Calculated properties

According to HSE06 hybrid DFT, HgAs2O6 (P-31m) has a calculated E_g^dir of 3.44 eV.
According to HSE06 hybrid DFT, Bi14MoO24 (P1, triclinic) has a calculated E_g^dir of 4.07 eV, a calculated band gap with SOC of 3.62 eV, a calculated density of 8.30 g cm⁻³ and an energy above the lowest-energy combination of other phases of -4 meV per atom.
According to HSE06 hybrid DFT, SrLaGa3O7 (Cmm2, orthorhombic) has a calculated E_g^dir of 5.02 eV and a calculated band gap with SOC of 5.01 eV.
According to HSE06 hybrid DFT, Cs2GaF5 (Pnma, orthorhombic) has a calculated E_g^dir of 8.19 eV.
At the HSE06 hybrid DFT level, Y3In5O12 (Ia-3d, cubic) shows a calculated E_g^dir of 3.46 eV.
According to HSE06 hybrid DFT, CaCuAs (P63/mmc, hexagonal) has a calculated E_g^dir of 1.21 eV and a calculated band gap with SOC of 0.45 eV.
At the HSE06 hybrid DFT level, OsAsSe (P21/c, monoclinic) shows a calculated E_g^dir of 2.15 eV and a calculated band gap with SOC of 1.77 eV.
At the HSE06 hybrid DFT level, LaP3O9 (C2221, orthorhombic) shows a calculated E_g^dir of 7.51 eV and a calculated band gap with SOC of 7.51 eV.
At the HSE06 hybrid DFT level, MgIn2Te4 (I-4, tetragonal) shows a calculated E_g^dir of 2.05 eV, a calculated band gap with SOC of 1.74 eV, a calculated density of 5.02 g cm⁻³ and an energy above the lowest-energy combination of other phases of -13 meV per atom. As measured, MgIn2Te4 (β-Cu2HgI4 type, I-42m) has a density of 5.39 g/cm³.
According to HSE06 hybrid DFT, LiZnPS4 (I-4) has a calculated E_g^dir of 4.31 eV.
At the HSE06 hybrid DFT level, Cd2Sn2SbP3 (C2, monoclinic) shows a calculated E_g^dir of 0.80 eV.
According to HSEsol, 2H-SiC (P63mc, hexagonal) has a calculated E_g^dir of 5.01 eV and a calculated density of 3.27 g cm⁻³. In the lab, it shows a density of 3.2 g/cm³ (2H wurtzite, single crystal, X-ray density, X-ray diffraction). In the lab, SiC (3C, F-43m) shows a smallest direct gap of 6.0 eV (298 K).
According to HSE06 hybrid DFT, Hg2Mo2O7 (P-1, triclinic) has a calculated E_g^dir of 3.39 eV, a calculated band gap with SOC of 3.41 eV, a calculated density of 6.68 g cm⁻³ and an energy above the lowest-energy combination of other phases of 9 meV per atom.
According to HSE06 hybrid DFT, Li2MgZnN2 (R3m, rhombohedral) has a calculated E_g^dir of 2.64 eV, a calculated density of 3.69 g cm⁻³ and an energy above the lowest-energy combination of other phases of -3 meV per atom.
At the HSE06 hybrid DFT level, rock-salt RbBr (Fm-3m) shows a calculated E_g^dir of 5.53 eV and a calculated band gap with SOC of 5.36 eV. When it is measured, the optical gap is 6.6 eV (lowest absorption peak).
At the HSE06 hybrid DFT level, SrTa4O11 (P6322, hexagonal) shows a calculated E_g^dir of 5.21 eV and a calculated band gap with SOC of 4.88 eV.